NbAu7 [#229], with the lattice vectors of FeAu7; r2SCAN meta-GGA; calculated band gap 0.0 eV
CsMgF3 [Pm-3m]; DFT (PBE); static permittivity 8
tiemannite (HgSe); PBE+D3; volume 30 Å³/atom; vs observed: volume = 28.07 Å³/atom (diffraction)
TiTa [Cmmm]; DFT (PBE) (remark: doubtful: it includes the strain energy of another functional's geometry); energy relative to the P-3m1 structure -86.25 meV/atom
MnFe2 [#67], biaxial ε∥ = +2.4%, (100) plane; DFT (PBEsol); longest distance from Fe to its first shell of neighbours 2.449 Å; strain normal to the (100) plane -2.505 %
AgAu4Pd [P-6m2], at 3 GPa; PET-MAD-S 1.6 (machine-learned potential); volume 17 Å³/atom
ScPbPI2 [#187]; r2SCAN+rVV10; calculated band gap 1.0 eV
ordered Hf0.75Zr0.25Se2, 2D sheet, in-plane εxx = εyy = +0.75%; DFT (PBE); electron affinity 5.0 eV
Zn4Sn2SiGeO12 [#146], P = 2.5 GPa; DFT (PBE); volume 10 Å³/atom
InB6N7 [#42]; PBE+D3(BJ); volume 10 Å³/atom
Co3PtNi3 [#160], ε_[0001] = -1%, uniaxial; EAM (force field); energy relative to the unstrained cell 0.848 meV/atom; uniaxial stress, positive in tension -2.364 GPa
ordered AlAs0.5Sb0.5 [#156]; GW (G0W0 from PBE); calculated band gap 1.3 eV
InGa2Al2P5 [#8]; PBEsol+D3(BJ); calculated smallest direct gap 1.748 eV
Cu2SnGeO6 [#146], P = 4 GPa; DFT (PBEsol); volume 10 Å³/atom
Hg2MgZnS4 [#156], P3m1 ordered phase, 10% dissimilar pairs; DFT (PBE) (remark: doubtful: it includes the strain energy of another functional's geometry); energy relative to the P3m1 order with 40% unlike pairs -2.881 meV/atom
PbGeSSe [#26], biaxial ε∥ = -0.5%, (010) plane; DFT (PBEsol); volume 23 Å³/atom
SiO2 [#1], biaxial ε∥ = +1%, (001) plane; DFT (PBEsol); calculated smallest direct gap 5.702 eV; vs observed: unstrained SiO2 (P42/mnm): optical gap = 8.75 eV (single crystal, 290 K, optical absorption threshold)
δ-WN; r2SCAN meta-GGA; density of states within about 0.2 eV of the Fermi level 0.512 states/eV per atom; mean Fermi velocity 7.109 10⁵ m/s
VSnSe4 [P2/m], on the lattice of VSnS4; r2SCAN+rVV10; net moment 0.2 μB/atom
InBPAs [#156]; DFT-LDA; volume 19 Å³/atom
Ag2Se [#225], biaxial ε∥ = -2.4%, (001) plane; DFT (PBE); volume 22 Å³/atom; vs observed: unstrained Ag2Se (P212121): volume = 19.80 Å³/atom (diffraction)
In3Sc2AlN6 [P31m]; PBE0; calculated smallest direct gap 3.397 eV
BaPbSn2S4 [C2/m], +0.5% biaxial strain in the (010) plane; DFT (PBEsol); lattice constant a 13.95 Å; lattice constant b 4.190 Å; lattice constant c 7.438 Å; density 5.522 g/cm³; mean distance to the nearest neighbour 2.853 Å; shortest distance from Pb to its first shell of neighbours 2.955 Å
CuAu-ordered In0.5Ga0.5Sb [#115]; PBE+D3(BJ) (remark: doubtful: it includes the strain energy of another functional's geometry); energy of formation -0.1 eV/atom
Pb2SiC [Pmm2]; PET-MAD-S 1.6 (machine-learned potential); lowest optical phonon at the zone centre (negative if imaginary) 39.18 cm⁻¹
TaPt3 [#59], biaxial ε∥ = -2%, (001) plane; r2SCAN meta-GGA; lattice constant a 4.498 Å; lattice constant b 5.460 Å; lattice constant c 4.990 Å; density 20.76 g/cm³; mean distance to the nearest neighbour 2.728 Å; shortest distance from Pt to its first shell of neighbours 2.725 Å; vs observed: TaPt3 (Pmmn): a = 4.56, b = 5.538, c = 4.874 Å (diffraction, on the paper's own axes)
Al3P2As [#156], ε_[0001] = +0.75%, uniaxial; SevenNet-0 (machine-learned potential); volume 22 Å³/atom
HfSSe, 2D sheet; MACE-MPA-0 (machine-learned potential); energy of formation -1.3 eV/atom
Ga2Al2Sb3As [#160]; DFT (PBEsol); volume 27 Å³/atom
ordered Sc0.5In0.5N [#123], P = 1.5 GPa; DFT (PBE); change in volume -0.826 %
MgB2H8 [#164]; rev-vdW-DF2; energy of formation -0.1 eV/atom
SnHfSiO6 [#3]; HSE06@PBE; calculated band gap 5.4 eV